## ordered MoNi2Al1.5Ga1.5 [I4/mmm]
r2SCAN results
remark: without LO-TO splitting
highest optical phonon frequency at Γ: 341 cm^-1

## MgAg2SiTe4 [I-42m]
r2SCAN results
remark: without LO-TO splitting
highest optical phonon frequency at Γ: 350 cm^-1

## orthorhombic CdP2, -1.2% biaxial strain in the (001) plane
HSE06 results
remark: without LO-TO splitting
highest optical phonon frequency at Γ: 481 cm^-1
experimental value: unstrained CdP2 (P43212): highest zone-centre phonon 465.7 cm⁻¹ (single crystal, infrared reflectance)

## zinc-blende CdS [F-43m], -1% uniaxial strain along [001]
r2SCAN results
remark: without LO-TO splitting
highest optical phonon frequency at Γ: 230 cm^-1
experimental value: CdS (F-43m): highest zone-centre phonon 246 cm⁻¹ (film, 4.1 nm, 100 K, in situ resonant Raman)